According to r²SCAN, tetragonal gallium bismuth antimonide (Ga2BiSb) (No. 115) (P-4m2 chemical order, 67% hetero-pairs) has a cell volume per atom of 30.4 Å3/atom.
At the r2SCAN+D3(BJ) level, S (C2/c) (-1.5% biaxial strain in the (100) plane) shows a cell volume per atom of 24.9 Å3/atom. Experiment gives unstrained S (Fddd) a volume of 25.32 Å³/atom (diffraction).